At the PBE level, a neutral Ga interstitial in In5GaP6 (space group P3m1) (36-atom cell) shows a calculated max. energy gap near EF of 0.279 eV and a calculated HOMO-LUMO energy gap ΔEHL of 0.000 eV.
According to PBEsol, neutral In_Al (site 3 of 5) in InAl₅PAs₅ (space group No. 8) (36-atom cell) has a calculated max. energy gap near EF of 1.188 eV and a calculated HOMO-LUMO energy gap ΔEHL of 1.188 eV.
According to LDA, P substituting for Se in Mg2Cd2SeTe3 (space group Amm2) (1 in 4) has a calculated max. energy gap near EF of 1.073 eV and a calculated HOMO-LUMO energy gap ΔEHL of 0.000 eV.
According to HSE06, O_N (next to 6 Al) in Al₃GaN₄ (aluminum gallium nitride) (space group No. 221) (1 in 16) has a calculated max. energy gap near EF of 2.981 eV and a calculated HOMO-LUMO energy gap ΔEHL of 0.000 eV. In experiments on Al0.75Ga0.25N (alloy, wurtzite, P63mc), the band gap is 5.25 eV (film, 300 K, deep-UV photoluminescence).
According to mBJ, ZnSiO₃ (space group No. 155) has a calculated max. energy gap near EF of 4.800 eV and a calculated HOMO-LUMO energy gap ΔEHL of 4.800 eV.
According to r2SCAN, a neutral H interstitial in K2TaNbO6 (space group P4/mmm) (30-atom cell) has a calculated max. energy gap near EF of 2.282 eV and a calculated HOMO-LUMO energy gap ΔEHL of 0.000 eV. Experimentally, undoped KTa0.5Nb0.5O3 (alloy) has a band gap of 3.6 eV.
At the HSE06 level, Zn₂InAl₃O₈ (zinc indium aluminum oxide) (space group No. 8) shows a calculated max. energy gap near EF of 3.860 eV and a calculated HOMO-LUMO energy gap ΔEHL of 3.860 eV.
At the revPBE+D3(BJ) level, a neutral S vacancy in a sheet of Al2SeS (36-atom cell) shows a calculated max. energy gap near EF of 1.269 eV and a calculated HOMO-LUMO energy gap ΔEHL of 1.269 eV.